First-principles data

At the hybrid DFT (HSE06) level, InAlSe2 (I4/mcm) shows a calculated band gap of 0.0 eV.

At the DFT (PBEsol) level, LaAg2GeSi (I4mm) (+2.4% biaxial strain in the (001) plane) shows a lowest optical phonon at the zone centre (negative if imaginary) of 64.94 cm⁻¹.

At the DD-r²SCANH level, NaLaHfO4 (P4/nmm) shows a calculated smallest direct gap of 6.187 eV.

At the DFT (r2SCAN) level, VPt (P4/mmm) shows a density of states within about 0.2 eV of the Fermi level of 0.622 states/eV per atom, a mean Fermi velocity of 4.915 10⁵ m/s, a Drude plasma energy (mean over directions) of 5.708 eV, a Drude plasma energy (in the basal plane) of 5.830 eV, a Drude plasma energy (along c) of 5.456 eV and a resistivity times mean free path, ρλ (mean over directions) of 8.737 10⁻¹⁶ Ω m².

Experimentally, BaS2 (C2/c) has a band gap of 2.7 eV (film, 295 K, optical transmission). At the DD-r²SCANH level, BaS2 (I4/mcm) (+1% biaxial strain in the (001) plane) shows a calculated band gap of 3.0 eV.

At the DFT (PBEsol) level, CoPd8 (I4/mmm) shows a net magnetic moment of 0.5 μB/atom.

At the DFT (PBEsol) level, Cd4HgSeTe4 (I-4) (+2.4% uniaxial strain along [110]) shows an energy relative to the unstrained cell of 1.934 meV/atom and a uniaxial stress, positive in tension of 0.799 GPa.

At the HSE06+BSE level, MgAl2HfO6 (R3) shows a binding energy of the lowest direct exciton of 0.816 eV, an energy of the lowest bright exciton of 6.192 eV and a refractive index at 589 nm with excitons of 1.972.